Simulation summary

Na2TaBiO6 (R3) by MACE-MPA-0 (machine-learned potential) => formation energy per atom -2.00 eV/atom
hexagonal TaCuSn (P6_3/mmc) by HSE => computed band-gap energy 0.00 eV
YFe2Ga2C (P4/mmm) by r²SCAN => theoretical density 7.253 g cm⁻³, mean nearest-neighbor separation 2.225 Å, cell length a 3.829 Å, cell parameter along the c axis 5.498 Å, average Fe-site bond length (2 nearest neighbors) 1.914 Å
tetragonal Zn2SnSiP4 (I-4) by optB88-vdW (remark: doubtful: it includes the strain energy of another functional's geometry) => formation energy per atom -0.26 eV/atom
AlBN2 (Pmc21), at 2 GPa by GGA-PBEsol => average volume per atom 8.0 Å³ per atom
tetragonal MgBeSe2 (I-42d) by r²SCAN => average volume per atom 21.3 Å³ per atom
triclinic Ba4SiGe3O12 (P1) by r²SCAN => orientationally averaged electronic relative permittivity ε_r,∞ 3.014, direction-averaged n(0) 1.736
trigonal ZrVCSi (P-3m1) by PET-OMAD-S (machine-learned potential) (remark: without LO-TO splitting) => highest phonon wavenumber at q = 0 (without LO–TO splitting) 660 1/cm
tetragonal Pd5Al7 (I4mm) by r²SCAN => density of states within about 0.4 eV of the Fermi energy 0.310 states/eV per atom
cubic Sc3Sb (Pm-3n) by HSE => computed band-gap energy 0.00 eV
cubic MnGa4 (Im-3m), -1% (001) biaxial strain by GGA-PBEsol => average volume per atom 16.6 Å³ per atom
3R-WS2 (R3m), uniaxially strained by -0.5% along [11-20] by rev-vdW-DF2 => average volume per atom 17.9 Å³ per atom [lab value: unstrained WS2 (R3m): volume 17.74 Å³/atom (diffraction)]
Cu3Au-type Pt3Pb by WC => average volume per atom 17.2 Å³ per atom [lab value: volume 16.71 Å³/atom (diffraction)]
trigonal Bi2O2S (P-3m1), +1% (0001) biaxial strain by SOGGA11 => lowest q = 0 optical phonon frequency ν_opt (minus sign if imaginary) 68.26 1/cm
BaAg2PtAu (I4mm) by GGA-PBEsol => resistivity–mean free path product in the basal plane 23.48 10⁻¹⁶ Ω m², ρλ along the c-axis 13.24 10⁻¹⁶ Ω m², Poisson's ratio from the Hill-averaged bulk and shear moduli 0.369, longitudinal acoustic velocity (polycrystalline average) 3.182 km/s, S-wave velocity of the polycrystalline material 1.450 km/s, Debye temperature from elastic constants 172.8 K
Sc9HfZr2 (Immm) by GGA-PBEsol => average volume per atom 22.7 Å³ per atom
LiSeO3F (C2/m), on the lattice of LiSO3F by MS-B86bl => computed band-gap energy 4.39 eV
monoclinic SnBr2 (C2/m), uniaxially strained by +1.5% along [100] by r2SCAN+rVV10 (remark: without LO-TO splitting) => highest phonon wavenumber at q = 0 (without LO–TO splitting) 165 1/cm
rhombohedral ordered Ba2Si0.5Ge0.5 (R-3m) by GGA-PBEsol => compression modulus 23 GPa
RhPt4Al5 (P4/m) by r²SCAN => theoretical density 11.90 g cm⁻³, mean nearest-neighbor separation 2.596 Å, cell length a 6.825 Å, cell parameter along the c axis 3.050 Å, average Rh-site bond length (14 nearest neighbors) 2.791 Å
rhombohedral Mg3AlGaO6 (R3m) by HSE => electron effective mass 0.35 m₀
Ta2AgAl5 (P4/mmm) by r2SCAN+rVV10+SOC => computed band-gap energy 0.00 eV
cubic LiTiRhSi (F-43m) by GGA-PBEsol => static relative permittivity 30.5
C15 TaCr2 by r²SCAN => lowest q = 0 optical phonon frequency ν_opt (minus sign if imaginary) 154.8 1/cm
trigonal HfSeTe (P3m1) by optB88-vdW (remark: without LO-TO splitting) => highest phonon wavenumber at q = 0 (without LO–TO splitting) 190 1/cm
monoclinic SnGeSi (C2/m), -1.6% (100) biaxial strain by GGA-PBEsol => density of states within about 0.2 eV of the Fermi energy 0.047 states/eV per atom, energy difference ΔE with respect to the unstrained lattice 5.659 meV/atom, average in-plane stress (σ_xx + σ_yy)/2 (tensile > 0) -2.252 GPa
Ir5Al3 (Cmmm) by vdW-DF-cx => computed band-gap energy 0.00 eV
trigonal BaLaCu2Zn2 (P-3m1) by HSE => formation energy per atom -0.20 eV/atom
CaO2 (Cmcm), +1.5% biaxial strain in the (001) plane by GGA-PBEsol => computed direct gap E_g,dir 2.792 eV
rhombohedral Pb2Cd2S3Se (R-3m) by GGA-PBEsol => formation energy per atom -0.53 eV/atom
hexagonal SnHgSe2 (P6_3mc) by TASK => m_h* (harmonic average over directions) 0.981 m₀
cubic VIr (Pm-3m) by WC => average volume per atom 13.8 Å³ per atom [lab value: VIr (P4/mmm): volume 13.79 Å³/atom (diffraction)]